Calculated properties

| compound | space group | method | remark | result | measured |
|---|---|---|---|---|---|
| H4SnN2F2 | #12 | LDA | doubtful | hole mass (harmonic mean over directions) 0.964 m_e | - |
| spinel Hf3N4 | - | HSE06@PBE | - | calculated smallest direct gap 2.177 eV | Hf3N4 (I-43d): band gap 2.05 eV (soft X-ray absorption and emission spectroscopy) |